Calculated properties

* F11 Li1 Mn1 Sn2 (C2/m): PBE+U volume 14 Å³/atom
* B6 La1 (Pm-3m): PBE volume 10 Å³/atom; vs lab value: volume = 10.26 Å³/atom (diffraction)
* hcp Co (P6_3/mmc): PBEsol volume 10 Å³/atom; vs lab value: volume = 11.08 Å³/atom (diffraction)
* Al3 As1 P1 Sb1 (P3m1): PET-OMat-S (machine-learned potential) volume 25 Å³/atom
* WMoNi5Ir (Amm2): PBEsol volume 12 Å³/atom
* As1 B2 N1 (R3m): PBE volume 10 Å³/atom
* C1 Ge1 (P3m1), (0001) in-plane biaxial strain of -1.5%: r2SCAN volume 12 Å³/atom
* Al3 As1 Ga3 P5 (P1), pressure: 1.5 GPa: GFN1-xTB (tight binding) volume 22 Å³/atom
* C1 Ga1 Mg3 (Pm-3m): PBE volume 17 Å³/atom
* As2 Ga1 In1 (Aem2): LDA volume 25 Å³/atom
* CdZn2SeTe2 (Cm), +2.4% biaxial strain in the (010) plane: r2SCAN volume 29 Å³/atom
* orthorhombic PdSi, (010) in-plane biaxial strain of +4.5%: PET-OMat-S (machine-learned potential) volume 15 Å³/atom; vs lab value: unstrained PdSi (Pnma): volume = 14.65 Å³/atom (diffraction)